r2SCAN+D4 gives CH₆N₄O₄ (P2₁/c, monoclinic) a calculated band gap of 2.73 eV.

r2SCAN+SOC predicts that Lu₈O₈H₇F (R3m, rhombohedral) (at 10 GPa) has a volume of 11.0 Å³/atom.

rMGGAC predicts that ordered Ga₀.₅Al₀.₅Se (P6̄m2, hexagonal) has an onset of strong absorption (10 per μm) of 3.306 eV, a reflectance at 589 nm of 19.39 %, a refractive index at 589 nm of 2.574, an extinction coefficient at 589 nm of 0.000, a refractive index at 193 nm of 2.408 and an extinction coefficient at 193 nm of 2.286.

DFT-PBEsol predicts that hcp cobalt (P6₃/mmc, hexagonal) (-0.8% uniaxial strain along [1-100]) has a volume of 10.3 Å³/atom. As measured, unstrained Co (P63/mmc) has a volume of 11.08 Å³/atom (diffraction).

DFT-HSE06 gives Pb₃Si₃N₈ (P6̄, hexagonal) a volume of 13.7 Å³/atom.

DFT-PBEsol predicts that SrRhBr₆ (R3̄m, rhombohedral) has a volume of 32.7 Å³/atom.

HSE06+BSE predicts that Ba₂LaNbO₆ (C2/m, monoclinic) (remark: doubtful) has a binding energy of the lowest direct exciton of 0.628 eV and a refractive index at 589 nm with excitons of 2.232.

DFT-PBEsol predicts that Ag₄Ga (I4̄2m, tetragonal) has an energy of formation of 0.12 eV/atom.

DFT-r2SCAN gives Mo₂NiPt (Pmm2, orthorhombic) (at 4 GPa) a longest distance from Mo to its first shell of neighbours of 2.822 Å and a change in volume of -1.405 %.

DFT-r2SCAN predicts that Cs₂CrO₃ (Cmce, orthorhombic) has a largest spin moment on one atom of 1.750 μB.

DFT-PBEsol gives ordered Mg₀.₅Zn₀.₅O (P3m1, trigonal) (-1.5% uniaxial strain along [11-20]) an energy relative to the unstrained cell of 1.060 meV/atom and a uniaxial stress, positive in tension of -1.839 GPa.

DFT-PBEsol gives Li4In2Al2Se3S5 (P1) (-0.5% biaxial strain in the (100) plane) a longest distance from Al to its first shell of neighbours of 2.394 Å and a strain normal to the (100) plane of 0.322 %.

DFT-PBEsol predicts that Ta3MoCo3Al (P-6m2) has an energy of formation of 0.13 eV/atom.

BEEF-vdW gives Au₃Ge (Pmmn, orthorhombic) (remark: doubtful) a refractive index at 589 nm of 2.801.

rev-vdW-DF2 predicts that VSnS2Se2 (P-3m1) (on the lattice of NbSnS2Se2) has a mean distance to the nearest neighbour of 2.556 Å and a mean distance from the V site to its 6 nearest neighbours of 2.541 Å.

DFT-r2SCAN gives B8 barium oxide (at 4 GPa) a volume of 19.6 Å³/atom.

DFT-PBEsol predicts that FeTi₂S₄ (F4̄3m, cubic) (+3% biaxial strain in the (111) plane, other dimensions held) has a net moment of 0.00 μB/atom.

SevenNet-0 (machine-learned potential) predicts that CsLaSeTe (R3m, rhombohedral) has a bulk modulus of 26 GPa.

ωB97X gives C14N2H6SeS (P1) (at 1.5 GPa) a calculated band gap of 6.60 eV.

PET-MAD-S 1.6 (machine-learned potential) predicts that Be₂Ag₄SiGeSe₈ (Amm2, orthorhombic) has a lowest optical phonon at the zone centre (negative if imaginary) of 29.48 cm⁻¹.

WC gives L12 VIr₃ a volume of 13.8 Å³/atom. Experiment gives VIr3 (Pm-3m) a volume of 13.85 Å³/atom (diffraction).

r2SCAN+D3(BJ) predicts that C₂H₆Zn (P2₁/c, monoclinic) (at 2 GPa) has a calculated band gap of 4.51 eV.

r2SCAN-L gives BeCd₆Te₇ (R3, rhombohedral) an energy of formation of -0.51 eV/atom.

DFT-PBEsol gives Pb₄As₂O (I4mm, tetragonal) (on the lattice of Ba4As2O) a mean distance to the nearest neighbour of 2.613 Å and a mean distance from the Pb site to its first shell of neighbours of 2.557 Å.